Simulation summary

* ZrSeTe [I2$_1$2$_1$2$_1$], uniaxially strained by +0.5% along [010]: r2SCAN meta-GGA volume per atom 38 Å³ per atom
* Au$_2$Si [Fm$\bar{3}$m]: AM05 volume per atom 17 Å³ per atom
* scrutinyite-type stannic oxide, uniaxially strained by +2.4% along [001]: DFT (PBEsol) volume per atom 12 Å³ per atom [expt.: unstrained SnO2 (P42/mnm): volume = 11.92 Å³/atom (diffraction)]
* AgNi$_2$Sn$_4$ [R$\bar{3}$m]: DFT-LDA volume per atom 19 Å³ per atom
* Nb$_4$LiAlC$_2$ [P$\bar{6}$m2]: DFT (PBEsol) volume per atom 15 Å³ per atom
* In2Al6AsPSb6 [Cm], -1.5% biaxial strain in the (001) plane: r2SCAN meta-GGA volume per atom 28 Å³ per atom
* CuAl$_3$P$_2$Se$_2$ [P$\bar{4}$m2]: r2SCAN meta-GGA volume per atom 21 Å³ per atom
* La4Ti3O12 [R-3]: r2SCAN meta-GGA volume per atom 12 Å³ per atom [expt.: volume = 12.33 Å³/atom (diffraction)]
* YRu [P6$_3$/mmc]: vdW-DF3-opt1 volume per atom 22 Å³ per atom
* Nb2GaSn3 [Fdd2]: DFT (PBEsol) volume per atom 21 Å³ per atom
* SmSF [P4/nmm], P = 16 GPa: r2SCAN meta-GGA volume per atom 15 Å³ per atom [expt.: SmSF (P4/nmm) at ambient pressure: volume = 17.18 Å³/atom (diffraction)]
* HfMnCoPt [Pmmm]: DFT (PBEsol) volume per atom 14 Å³ per atom